First-principles data

Within DFT-PBEsol, Pd8InSn2 in C2/m is found to have a mean atomic volume of 16 A^3/atom. alpha-Ga4GeO8 (-1.5% [010] uniaxial strain) was studied in DFT-PBEsol, where its mean atomic volume equals 11 A^3/atom. In the lab, unstrained Ga4GeO8 (C2/m) shows a volume of 10.84 Å³/atom (diffraction).